With HSE06, we obtain for SrTaO3 in P4/mbm a mean atomic volume of 13.0 A^3/atom. With HISS, we obtain for ZrSnS4 in #10 a calculated E_g of 1.12 eV. Calculations on hexagonal ZrO in P-62m (+1.6% uniaxial strain along [1-100]) with PBEsol yield a mean atomic volume of 12.7 A^3/atom. As measured, unstrained ZrO (Fm-3m) has a volume of 12.33 Å³/atom (diffraction). With HSE06, we obtain for InAl3NSb3 in R3m a mean atomic volume of 25.5 A^3/atom. With BEEF-vdW, we obtain for Zr3IrAu2Zn3 in P-62m a mean atomic volume of 18.1 A^3/atom. Calculations on Cd3Hg2SeTe4 in R3m with PBEsol yield a lowest q = 0 optical phonon frequency ν_opt (minus sign if imaginary) of 16.74 cm^-1. Calculations on MgAl2SnO6 in R3 (+1% biaxial strain in the (0001) plane) with PBE0-1/3 yield a calculated smallest direct gap of 6.659 eV. Calculations on GdNi4Sn in #65 with PBEsol yield a longitudinal wave speed c_L in a polycrystal of 4.970 km/s, a polycrystalline transverse sound velocity of 2.615 km/s and an elastic-constant Debye temperature T_D of 354.1 K. Calculations on TiCu2 in #191 with EAM (force field) yield a mean atomic volume of 14.0 A^3/atom. Calculations on RbCdBiF6 in #149 (lattice parameters set to RbHgBiF6 values) with PBEsol (remark: without LO-TO splitting) yield a highest optical phonon frequency at Γ of 410 cm^-1. With optB86b-vdW+SOC, we obtain for Ru6GeSi2 in P-62m (on the lattice of Pd6GeSi2) a magnetic moment per atom of 0.15 μB/atom. Calculations on Sn3S4Se2 in #156 with rVV10 yield a conduction-band effective mass of 0.33 m₀. Calculations on HfVPtS6 in #156 with OFR2 (remark: doubtful: it includes the strain energy of another functional's geometry) yield a ΔE_f of -1.03 eV atom⁻¹. With r²SCAN+rVV10, we obtain for Cd2MnS3 in #186 ((11-20) plane strained biaxially by +1%) (remark: not the ground state) a maximum spin magnetic moment on a single atom of 4.470 Bohr magnetons. Calculations on BaPbWO6 in #149 with PBEsol (remark: doubtful) yield a hole eff. mass (directional harmonic avg.) of 2.828 m₀. With r²SCAN+D3(BJ), we obtain for CdSnO3 in #161 a hole eff. mass (directional harmonic avg.) of 2.175 m₀ and a highest Γ-point phonon frequency of the simulation cell of 722.6 cm^-1. Calculations on zinc blende ZnSe (+3% uniaxial deformation along [110]) with PBEsol yield a mean atomic volume of 22.5 A^3/atom. In the lab, unstrained ZnSe (F-43m) shows a volume of 22.76 Å³/atom (diffraction). Calculations on BaZnGaSi2 in #119 with HSE03 yield a mean density of states in a window of roughly ±0.2 eV centred on E_F of 0.177 states/eV per atom. Calculations on CdHgSeTe in #160 ((0001) plane strained biaxially by +3%) with SevenNet-l3i5+D3(BJ) (machine-learned potential) (remark: without LO-TO splitting) yield a highest optical phonon frequency at Γ of 160 cm^-1. Calculations on CuAuHgSiSe4 in I-4 with PBEsol (remark: doubtful: the cell and its end members may not have kept one structure) yield a Cu2HgSiSe4–Au2HgSiSe4 mixing energy (I-42m endmembers as reference) of -1.120 meV atom⁻¹. Calculations on HfZrO4 in #65 (under 9 GPa) with HSE06 yield a calculated smallest direct gap of 5.342 eV. Calculations on MgGaTlSe2Te2 in #5 (sheared by +3% between the [001] and [010] axes) with HSE06 yield a lowest q = 0 optical phonon frequency ν_opt (minus sign if imaginary) of 52.51 cm^-1. With PET-OMat-S+D3(BJ) (machine-learned potential), we obtain for Sr2SSe in #166 a total-energy difference E − E_P4/mmm of -9.07 meV atom⁻¹. With r²SCAN, we obtain for Y6BiO12 in #148 (-0.8% uniaxial deformation along [0001]) a ⟨ε_⊥⟩ of 0.210 %.